1. rubidium dibromoiodate (#166): PBEsol+D3 hole mass (harmonic mean over directions) 1.615 m_e
2. FeCoNi2 (#139), biaxial ε_∥ = -2.4%, (001) plane: DFT (PBEsol) volume 10.3 Å³/atom
3. boron nitride (#216), shear strain of +2.4% between the [110] and [001] directions: DFT (PBEsol) onset of strong absorption (10 per μm) 8.704 eV, reflectance at 589 nm 13.99 %, refractive index at 589 nm 2.195, extinction coefficient at 589 nm 0.000, refractive index at 193 nm 2.491, extinction coefficient at 193 nm 0.000 [measured: unstrained BN (F-43m): refractive index = 2.1 (300 K, infrared)]
4. ordered Ba0.2Sr0.8O (#12): DFT (PBEsol) hole mass (harmonic mean over directions) 1.386 m_e
5. KNdSe2 (#166): DFT (LDA) density of states within about 0.2 eV of the Fermi level 3.541 states/eV per atom, mean Fermi velocity 0.238 10⁵ m/s, spin polarisation near the Fermi level 100 %, largest spin moment on one atom 3.130 μB
6. Mn4Pd5 (#139), in the Mn4Co5 lattice: PBEsol+DMFT largest lasting moment of a d shell in the paramagnet 0.926 μB, largest instantaneous moment of a d shell 2.204 μB, mass enhancement of the quasiparticles 1.921
7. Mn3Fe2Pd (#156), in the Mn3Fe2Ni lattice: revTPSS (remark: doubtful: a control may not isolate what it is meant to, or may not be quite as described) density of states within about 0.2 eV of the Fermi level 1.444 states/eV per atom, spin polarisation near the Fermi level 8.06 %, largest spin moment on one atom 2.913 μB
8. BaIrRhO6 (#162): PBEsol+DMFT largest lasting moment of a d shell in the paramagnet 0.223 μB, largest instantaneous moment of a d shell 1.388 μB, mass enhancement of the quasiparticles 1.070
9. UBi2O6 (P-3m1), +1% biaxial strain in the (0001) plane: DFT (r2SCAN) (remark: without LO-TO splitting) highest zone-center phonon 644 cm-1
10. C6H10Se6 (#5), at 6 GPa: r2SCAN+D3(BJ) volume 11.4 Å³/atom
11. BaCu2GaS4 (I-42m): DFT (r2SCAN) volume 21.1 Å³/atom
12. Sb2SSeTe (C2/m): rev-vdW-DF2 volume 28.2 Å³/atom
13. Hf2TiCrN4 (#65): hybrid DFT (HSE06) (remark: doubtful) calculated band gap 0.00 eV
14. hafnium(IV) oxide (#225), in the AmO2 lattice: DFT (PBEsol) lowest optical phonon at the zone centre (negative if imaginary) -82.44 cm⁻¹
15. 2H-TaSe2 (P63/mmc), -1.2% uniaxial strain along [1-100]: r2SCAN+D3(BJ) lattice constant c 12.99 Å, density 8.486 g/cm³, mean distance to the nearest neighbour 2.581 Å, shortest distance from Se to its first shell of neighbours 2.581 Å, longest distance from Se to its first shell of neighbours 2.592 Å, mean transverse strain 0.263 % [measured: unstrained TaSe2 (2H, P63/mmc): c = 12.737 Å, density = 8.66 g/cm³]
16. ZrPt3Ge2Si2 (Pm): DFT (PBEsol) mean distance from the Pt site to its first shell of neighbours 2.508 Å